DFT results

r²SCAN predicts that Mg2UN3 in C2/m, No. 12 has a largest atomic moment of 0.90 μB, a magnetisation of 0.00 T and a lead of parallel spins over the best other order of -25 meV per magnetic atom.
r2SCAN+rVV10 gives the (01-13) face of KAc2SbTe2 in P-3m1, No. 164 a surface energy of 0.5 J/m².
r2SCAN+rVV10 gives Ta15VW16O87Se in R3m, No. 160 a volume of 15 Å³ per atom.
r2SCAN+rVV10 predicts that Ba5La3Sb6 in P21 has a shear modulus of 22 GPa and a Young's modulus of 55 GPa.
r²SCAN predicts that a neutral O vacancy (VO) in Sr2Ru2O7 in Fd-3m, No. 227 (under oxygen-rich conditions) has a formation energy of 0.3 eV.
r²SCAN gives the (001) face of La8PdTa6MoO32 in P1, No. 1 a surface energy of 1.1 J/m².
r²SCAN predicts that strontium gallogermanate (Sr3Ga2Ge4O14) in P321, No. 150 has a calculated band gap of 3.4 eV.
GGA-PBEsol gives Ni9As8 in Fm-3m, No. 225 a shear modulus of 47 GPa and a Young's modulus of 124 GPa.
r²SCAN gives the (10-10) face of CuSb in P63/mmc, No. 194 a work function of 4.5 eV.
r2SCAN+rVV10 gives K16Zn8OTe15 in Pmn21, No. 31 a formation energy of -1.0 eV per atom.
r2SCAN+rVV10 predicts that K4HgCdTe2 in R-3m has a formation energy of -0.8 eV per atom.
r²SCAN predicts that the (101) face of NbGaSi in Cmcm, No. 63 has a work function of 4.3 eV.
PBEsol ΔSCF, scaled to measurement predicts that Rb2GdLuO4 in P2/m has an estimated energy of Ce³⁺'s lowest 4f-5d absorption of 2.29 eV.
r²SCAN predicts that Cs3BiS3 in P213 has a volume of 40 Å³ per atom.
r²SCAN predicts that the (01-13) face of Sr5Ta4O15 in P-3m1, No. 164 has a surface energy of 1.0 J/m².
r²SCAN gives an interstitial H atom (H_i) in CaPtSn in Pnma, No. 62 a binding energy of one added H atom of 0.15 eV, a volume that one added H atom takes up of 1.9 Å³ and a change of the cell's net moment with one H atom added of 0.00 μB.